DFT results

ScVO<sub>4</sub> (I4<sub>1</sub>/amd, No. 141), lattice fixed to that of DyVO<sub>4</sub>; DFT (PBEsol) (remark: without LO-TO splitting); highest Γ-point phonon frequency: 827 cm^-1; vs experimental value: unstrained ScVO4 (I41/amd): highest zone-centre phonon = 914.2 cm⁻¹ (powder, Raman)
In<sub>2</sub>Al<sub>2</sub>PAs<sub>3</sub> (R3m, No. 160), sheared by +1.12% between the [1-100] and [11-20] axes; DFT (PBEsol) (remark: without LO-TO splitting); highest Γ-point phonon frequency: 365 cm^-1
Sr6S5Te (C2/m); DFT (PBEsol) (remark: without LO-TO splitting); highest Γ-point phonon frequency: 243 cm^-1
NaLi<sub>3</sub>B<sub>2</sub>F<sub>10</sub> (C2/m, No. 12); r2SCAN meta-GGA (remark: without LO-TO splitting); highest Γ-point phonon frequency: 1095 cm^-1
BaFeRhP<sub>2</sub> (I-4m2, No. 119), [001] axis strained by +1%, remaining dimensions unchanged; r2SCAN meta-GGA (remark: without LO-TO splitting); highest Γ-point phonon frequency: 398 cm^-1
LiTiZnGa (Pmmm, No. 47); HSE06 hybrid DFT (remark: without LO-TO splitting); highest Γ-point phonon frequency: 386 cm^-1
Zr3SeS5 (R3); HSE06+D3 (remark: without LO-TO splitting); highest Γ-point phonon frequency: 334 cm^-1
SrCaZnGa (F-43m, No. 216); DFT-LDA (remark: without LO-TO splitting); highest Γ-point phonon frequency: 167 cm^-1
γ-TiAl (P4/mmm), -2% uniaxial strain along [001]; r2SCAN meta-GGA (remark: without LO-TO splitting); highest Γ-point phonon frequency: 325 cm^-1
CdZnSSe (P3m1, No. 156), (0001) in-plane biaxial strain of -0.8%; DFT (PBEsol) (remark: without LO-TO splitting); highest Γ-point phonon frequency: 330 cm^-1
W2Co3Al (Cmmm), -2.4% biaxial strain in the (001) plane; EAM (force field) (remark: doubtful: it relaxed to a cell whose proportions differ from the given one's by over 8%; without LO-TO splitting); highest Γ-point phonon frequency: 319 cm^-1
NbAg2Au (I4/mmm); DFT (PBEsol) (remark: without LO-TO splitting); highest Γ-point phonon frequency: 203 cm^-1